DFT results

crystal & space group & system & measured & theory & remark & result \\
\hline
trigonal Si$_{2}$GeSn & P3m1 & - & - & r²SCAN & - & volume 24 Å³ per atom \\
cubic Ge$_{3}$TiO$_{8}$ & P$\bar{4}$3m & - & - & PBEsol & doubtful & hole mass (harmonic mean over directions) 3.746 m_e \\
LaInOTe & R3m & - & - & MACE-MPA-0 (machine-learned potential) & - & lowest optical phonon at the zone centre (negative if imaginary) 48.88 cm⁻¹ \\
hexagonal Pd$_{4}$SiGe & P$\bar{6}$m2 & - & - & PBEsol & - & formation energy -0.5 eV per atom \\
anatase TiO$_{2}$ & I4$_{1}$/amd & - & band gap 3.2 eV (anatase, bulk) & HSE06 & - & calculated band gap 3.5 eV \\
monoclinic Ge$_{9}$SnSi$_{2}$ & Cm & uniaxial strain ε = +3% along [010] & - & PET-OMat-S (machine-learned potential) & - & volume 25 Å³ per atom \\
rutile HfO$_{2}$ & - & - & HfO2 (phase not stated): smallest direct gap 5.9 eV & PBE & - & calculated smallest direct gap 3.895 eV \\
rhombohedral Fe$_{3}$Co$_{2}$Pd$_{2}$ & R3m & uniaxial strain ε = -2.4% along [0001] & - & EAM (force field) & - & volume 12 Å³ per atom \\
hexagonal SiO$_{2}$ & P6$_{2}$22 & - & volume 13.23 Å³/atom (diffraction) & PET-OMAD-S (machine-learned potential) & - & volume 14 Å³ per atom \\
MnFeTe2 & P-3m1 & +1% biaxial strain in the (0001) plane & - & PBEsol & - & magnetic moment 1.2 μB per atom \\
tetragonal MgZnTe$_{2}$ & P$\bar{4}$m2 & +3% biaxial (001) strain at constant perpendicular cell length & - & PET-MAD-S 1.6 (machine-learned potential) & - & energy relative to the unstrained cell 14.15 meV/atom; mean in-plane stress, positive in tension 2.281 GPa \\
rhombohedral InAlO$_{3}$ & R3c & ε$_{biax}$ = +1% in the (0001) plane & - & PBE & - & energy relative to the unstrained cell 2.635 meV/atom; mean in-plane stress, positive in tension 4.249 GPa \\
monoclinic Li$_{2}$VFeS$_{4}$ & C2/m & - & - & SevenNet-0 (machine-learned potential) & - & formation energy -0.9 eV per atom \\
rhombohedral Mn$_{2}$OSe & R$\bar{3}$m & at 5 GPa & - & PBEsol & - & change in volume -4.181 % \\
NaCl-type BaS & - & - & volume 32.58 Å³/atom (diffraction) & PBE & - & volume 33 Å³ per atom \\
tetragonal Al$_{8}$Te$_{3}$Se$_{2}$S$_{3}$ & P4mm & in the In$_{8}$Te$_{3}$Se$_{2}$S$_{3}$ lattice & - & PBE & doubtful & density of states within about 0.4 eV of the Fermi level 0.309 states/eV per atom \\
hexagonal ZrMoN$_{2}$ & P$\bar{6}$m2 & - & - & LDA & - & density of states within about 0.2 eV of the Fermi level 0.526 states/eV per atom; mean Fermi velocity 2.700 10⁵ m/s \\
Ge2InGaTe5 & R3m & - & - & rev-vdW-DF2 & - & density of states within about 0.2 eV of the Fermi level 0.298 states/eV per atom \\
monoclinic Ge$_{4}$N$_{4}$OS & Cm & - & - & LDA & - & electron effective mass 0.29 electron masses \\
Cs2AuInI6 & P4/mmm & - & - & LDA (VWN) & - & density of states within about 0.2 eV of the Fermi level 0.122 states/eV per atom \\
ZnSnO2 & P4mm & - & - & rev-vdW-DF2 & without LO-TO splitting & highest zone-center phonon 520 cm⁻¹ \\
zinc-blende GaAs & F-43m & - & volume 22.59 Å³/atom (diffraction) & bond-order (force field) & - & volume 23 Å³ per atom \\
Ta4Mo2RuCo & R-3m & - & - & MACE-MPA-0 (machine-learned potential) & - & shear modulus (Hill average) 114.5 GPa; Young's modulus (Hill average) 301.6 GPa; elastic constant C11 427.0 GPa; elastic constant C12 195.7 GPa; elastic constant C13 202.6 GPa; elastic constant C33 412.2 GPa \\
AuAg3 & Cmmm & +2.4% shear strain between [010] and [100] & - & LDA & - & calculated band gap 0.0 eV \\